| Crystal | Symmetry | System | Method | Remark | Result | expt. |
|---|---|---|---|---|---|---|
| ditantalum pentoxide (Ta$_{2}$O$_{5}$) | Cmmm | uniaxially strained by +1% along [010] | PET-OMAD-S (machine-learned potential) | - | atomic volume 13.8 Å^3/atom | unstrained Ta2O5 (Pmmm): volume = 12.73 Å³/atom (diffraction) |
| CdI2-type iron diiodide | - | -3% biaxial strain parallel to (0001) | rev-vdW-DF2 | - | magnetic moment per atom 0.00 μ_B/atom | - |
| CdI2 | - | sheet | DFT (LDA) | - | electron effective mass m* 0.42 m₀ | - |
| Sr$_{2}$InTaO$_{6}$ | Fm$\bar{3}$m | - | DFT (LDA) | doubtful: it includes the strain energy of another functional's geometry | formation energy from the elements -3.02 eV atom⁻¹ | - |
| CsRbGeI6 | F-43m | - | DFT (PBEsol) | - | calculated density 4.915 g/cm3; nearest-neighbor distance averaged over all atoms 3.036 Å; cell parameter a 11.25 Å; ⟨d⟩ from the Ge site to its 6 NNs 2.768 Å | - |
| lanthanum aluminium oxide (LaAlO$_{3}$) | P3m1 | - | DFT (LDA) | - | calculated electronic band gap 2.12 eV | LaAlO3 (R-3c): band gap = 5.6 eV (single crystal, optical measurement) |
| IrNi$_{3}$GeSi$_{3}$ | Pm | - | DFT (PBEsol) | - | cell parameter a 5.226 Å; b lattice parameter 3.390 Å; cell parameter along the c axis 5.805 Å; calculated density 8.480 g/cm3; nearest-neighbor distance averaged over all atoms 2.318 Å; ∠(a, c) of the conventional cell 90.11 ° | - |
| ordered Ge$_{2.5}$Si$_{0.5}$N$_{4}$ | F$\bar{4}$3m | -2% biaxial strain parallel to (001) | HSE06@PBE | - | calculated electronic band gap 2.92 eV | - |
| Ag$_{2}$MnN$_{2}$ | P$\bar{3}$m1 | - | DFT (PBEsol) | - | formation energy from the elements 0.28 eV atom⁻¹ | - |
| CdPtAs2 | R3m | - | PET-MAD-S 1.6 (machine-learned potential) | - | lowest optical phonon frequency at Γ (imaginary shown as negative) 31.30 cm⁻¹ | - |
| B2 AlRh | - | - | PET-OMat-S (machine-learned potential) | - | longitudinal sound velocity v$_{l}$ (polycrystalline) 6.260 km s⁻¹; isotropic aggregate V$_{S}$ 3.404 km s⁻¹; Debye temperature derived from elastic moduli 474.7 K | - |
| B33 ZrNi | - | at 10 GPa | PW91 | - | electronic density of states near the Fermi level (within about 0.2 eV) 0.685 states/eV per atom; mean carrier speed at the Fermi energy 3.174 10⁵ m/s | - |
| ZrNb$_{2}$N$_{3}$ | C2/m | - | SCAN | - | electronic density of states near the Fermi level (within about 0.4 eV) 0.308 states/eV per atom | - |
| Hf2N | P42/mnm | - | WC | - | electronic density of states near the Fermi level (within about 0.2 eV) 0.426 states/eV per atom | - |
| NbNiSi | F$\bar{4}$3m | - | PET-OMat-S (machine-learned potential) | - | longitudinal sound velocity v$_{l}$ (polycrystalline) 6.286 km s⁻¹; isotropic aggregate V$_{S}$ 2.983 km s⁻¹; Debye temperature derived from elastic moduli 403.1 K | - |
| cubic perovskite strontium tin oxide | - | - | DFT (PBE) | - | B$_{0}$ 144 GPa | - |